| crystal | space group | system | functional | remark | result | expt. |
|---|---|---|---|---|---|---|
| cinnabar-type CdTe | - | vanadium incorporated on the cadmium sublattice, sublattice concentration 1/12 | HSE06 | - | theoretical maximum bandgap in the neighbourhood of the Fermi energy 1.098 eV; theoretical energy of the lowest unoccupied state relative to the highest occupied state 1.098 eV; cell spin magnetic moment 3 Bohr magnetons; highest spin magnetic moment among all atomic sites 2.680 Bohr magnetons | undoped CdTe (cubic, F-43m): band gap = 1.45 eV |
| La2NiPtO6 | P21/c | - | r2SCAN+rVV10 | - | theoretical maximum bandgap in the neighbourhood of the Fermi energy 1.680 eV; theoretical energy of the lowest unoccupied state relative to the highest occupied state 1.680 eV | - |
| scandium zinc oxide Sc2Zn2O5 | R3m | - | RS-DDH | - | theoretical maximum bandgap in the neighbourhood of the Fermi energy 4.922 eV; theoretical energy of the lowest unoccupied state relative to the highest occupied state 4.922 eV | - |
| In3GaP2As2 | R3m | antimony incorporated on the arsenic sublattice (site 3 of 4), sublattice concentration 1/12 | r2SCANh | - | theoretical maximum bandgap in the neighbourhood of the Fermi energy 0.563 eV; theoretical energy of the lowest unoccupied state relative to the highest occupied state 0.563 eV | - |
| CuSe2Br | P21/c | Te substituting for Se (site 1 of 2), 1 in 16 | r2SCAN+D3(BJ) | - | theoretical maximum bandgap in the neighbourhood of the Fermi energy 0.824 eV; theoretical energy of the lowest unoccupied state relative to the highest occupied state 0.824 eV | - |
| La2S2Po | P-3m1 | bismuth incorporated on the polonium sublattice, sublattice concentration 1/6 | PBEsol+D3(BJ) | doubtful: the moment doesn't fit the electron count, so bands are partly filled on this k-mesh | theoretical maximum bandgap in the neighbourhood of the Fermi energy 0.986 eV; theoretical energy of the lowest unoccupied state relative to the highest occupied state 0.000 eV | - |
| demicheleite-(Cl) (BiSCl) | Pnma | - | r2SCAN | - | theoretical maximum bandgap in the neighbourhood of the Fermi energy 2.160 eV; theoretical energy of the lowest unoccupied state relative to the highest occupied state 2.160 eV | band gap = 1.89 eV (SbSI type) |
| orthorhombic SiS2 | Ibam | lead incorporated on the silicon sublattice, doped with 6.25% lead | r2SCAN+D3(BJ) | - | theoretical maximum bandgap in the neighbourhood of the Fermi energy 1.686 eV; theoretical energy of the lowest unoccupied state relative to the highest occupied state 1.686 eV | - |
| CaTaNO2 | I4/mcm | niobium incorporated on the tantalum sublattice, sublattice concentration 1/8 | HSE06 | - | theoretical maximum bandgap in the neighbourhood of the Fermi energy 2.201 eV; theoretical energy of the lowest unoccupied state relative to the highest occupied state 2.201 eV | undoped CaTaNO2 (alloy, Pnma): band gap = 2.44 eV |
| cadmium mercury zinc telluride CdHgZn2Te4 | Amm2 | neutral tellurium vacancy defect (next to 1 Cd, 1 Hg and 2 Zn), periodic cell with 32 atoms | WC | - | theoretical maximum bandgap in the neighbourhood of the Fermi energy 0.996 eV; theoretical energy of the lowest unoccupied state relative to the highest occupied state 0.996 eV | - |
| HfSTe | P21/m | - | HSE06+D3(BJ) | - | theoretical maximum bandgap in the neighbourhood of the Fermi energy 0.310 eV; theoretical energy of the lowest unoccupied state relative to the highest occupied state 0.310 eV | - |
| rhombohedral BiFeO3 | R3c | lutetium incorporated on the bismuth sublattice, sublattice concentration 1/8 | B3LYP | - | theoretical maximum bandgap in the neighbourhood of the Fermi energy 3.475 eV; theoretical energy of the lowest unoccupied state relative to the highest occupied state 3.475 eV; cell spin magnetic moment 0.000 Bohr magnetons; highest spin magnetic moment among all atomic sites 4.018 Bohr magnetons | - |